PBE run on PtPd, thin film exposing the (101) face, ~11 Å thick ({111} of the parent cubic lattice), outermost Pd replaced by Rh finished: DOS near EF (about ±0.2 eV) = 1.929 states/eV per atom, spin polarization around the Fermi energy = -11.09 %, largest atomic spin magnetic moment = 0.746 μB
PET-OMAD-S (machine-learned potential) run on Mo3InTe3 (P63/m) finished: lowest zone-centre optic mode frequency (negative when imaginary) = 36.20 1/cm
r2SCAN run on (010) VNbO₅ surface (Cm), 5.5 Å thin film finished: VBM depth below vacuum = 6.89 eV
PBEsol run on ZnAuP₃ (C2/m), Al on the Zn site, with 25% aluminum finished: unit cell dimension a = 6.007 Å, cell length b = 14.74 Å, c-axis lattice parameter = 4.620 Å, avg. dopant–NN distance (6 neighbors) = 2.634 Å, relative variation of the volume per atom = -0.213 %
PBE+D3(BJ) run on SnTiS₃Se (P3m1) finished: calculated E_gap (HOMO-LUMO) = 0.000 eV
PET-OMat-S (machine-learned potential) run on (10-10) hexagonal close-packed zinc metal surface, 11.4 Å thin film finished: surface energy per unit area = 0.54 J m-2 [expt.: Zn (P63/mmc): mean surface energy = 0.83 J/m² (at melting point)]
PBEsol run on VTa₄TiC₄ (C2/m) finished: unit cell dimension a = 14.60 Å, cell length b = 3.086 Å, c-axis lattice parameter = 5.345 Å, interaxial angle β in the conventional cell = 97.00 °
revTPSS run on GaAlO₃ (R3c) finished: calculated max. energy gap near EF = 4.109 eV, calculated E_gap (HOMO-LUMO) = 4.109 eV [expt.: GaAlO3 (alloy, R-3c): band gap = 6.45 eV (film, XPS energy-loss onset)]
PET-OMat-S+D3(BJ) (machine-learned potential) run on AlGaInSb₂As (Pm) finished: cell volume per atom = 28.8 Å3/atom
PBE run on zinc silicon nitride (ZnSiN₂) (R3m), neutral Zn monovacancy, periodic cell with 28 atoms (remark: doubtful: the moment doesn't fit the electron count, so bands are partly filled on this k-mesh) finished: total spin moment ms of the cell = 1.134 μB, largest atomic spin magnetic moment = 0.194 μB
MACE-MPA-0 (machine-learned potential) run on CoPtGeSi (Pmc21) finished: cell volume per atom = 14.2 Å3/atom
PBEsol run on In2NAs (P3m1), (11-20) surface, 7.7 Å film finished: average nearest-neighbor distance = 2.236 Å, z_max − z_min of the slab's atomic positions = 7.174 Å, minimum interatomic distance = 2.071 Å
PBE+D3(BJ) run on SnTiS₄ (P-3m1) finished: unit cell dimension a = 3.530 Å, c-axis lattice parameter = 11.36 Å
MACE-MPA-0 (machine-learned potential) run on Lu₂Si₄TaNbO₁₆ (P-4m2) finished: cell volume per atom = 11.1 Å3/atom
PBE run on (110) cubic CsO₄Cl surface, 5.7 Å thin film (remark: doubtful: the cells may differ in a second way, such as a distortion that only some of them made, so their differences needn't come from the stated change) finished: VBM depth below vacuum = 6.96 eV
PBEsol+D3(BJ) run on GaAl₃P₄ (P-43m) finished: frequency of the highest optical mode at Γ in the computed cell = 447.3 1/cm, ΔE_mix vs. F-43m AlP and F-43m GaP = 1.969 meV per atom
SevenNet-0 (machine-learned potential) run on TiHfSi₂ (P2₁/m) finished: formation energy from the elements = -0.82 eV per atom
rSCAN run on VCoSi (I-4m2), under -1% of biaxial strain in the (001) plane (on the ordered crystal's own axes) finished: calculated max. energy gap near EF = 0.728 eV, calculated E_gap (HOMO-LUMO) = 0.728 eV
PBE run on Ga₂InPAs₂ (P3m1), Mg on the Ga site (next to 1 As and 3 P), 1 in every 8 substituted finished: substitutional energy = -0.03 eV
PBE+D3(BJ) run on GaInSe₂ (R3m), two-dimensional structure, 2 ML finished: average nearest-neighbor distance = 2.573 Å, thickness between the outermost atoms = 13.28 Å, average interlayer distance d = 8.154 Å
r2SCAN+rVV10 run on (110) BiPd₂SrP surface (I4mm), 6.6 Å thin film finished: DOS near EF (about ±0.2 eV) = 0.374 states/eV per atom
PBEsol run on (110) FeCo surface (Pm-3m), 5.9 Å thin film finished: net magnetization = 2.21 μ_B/atom
RPBE run on Pt6SiGe3 (C2/m) (remark: doubtful: it includes the strain energy of another functional's geometry) finished: ΔE_mix vs. Cmcm Pt₃Ge₂ and Cmcm Pt₃Si₂ = 8.540 meV per atom
PBEsol run on ZnCd₃MgTe₅ (Cm), Cl on the Te site (next to 1 Cd and 3 Mg), 1 in every 15 substituted finished: substitutional energy = 0.11 eV
LDA run on CdZnCl4 (C2/m) finished: calculated band gap = 3.30 eV
vdW-DF-cx run on fluorite-type Ga₂Pt, Si on the Ga site, 1 in every 16 substituted (remark: doubtful) finished: DOS near EF (about ±0.4 eV) = 0.431 states/eV per atom
LDA run on beta-hafnium chloronitride, neutral Hf interstitial, 24-atom supercell, +1.6% in-plane biaxial strain, (0001)-oriented in the ordered crystal's frame (remark: doubtful: the moment doesn't fit the electron count, so bands are partly filled on this k-mesh) finished: total spin moment ms of the cell = 1.591 μB, largest atomic spin magnetic moment = 0.703 μB
PBE+D3(BJ) run on MoWS₄ (Cm), two-dimensional structure, 2 ML finished: energy of cleavage = 0.56 J m-2
PBE run on (100) ZrHfCN surface (Pmn2₁), 6.4 Å thin film finished: surface energy per unit area = 2.65 J m-2
PBE+D3(BJ) run on HfSiTe₄ (Cmc2₁) finished: formation energy from the elements = -0.44 eV per atom
PBE+D3(BJ) run on NiCrO4 (C2/m), sheet, 1 layer finished: energy of cleavage = 0.32 J m-2
PBE run on Fe3Ni2 (C2/m), (110) surface, 11.2 Å film finished: DOS near EF (about ±0.2 eV) = 0.919 states/eV per atom, spin polarization around the Fermi energy = -52.43 %, largest atomic spin magnetic moment = 2.894 μB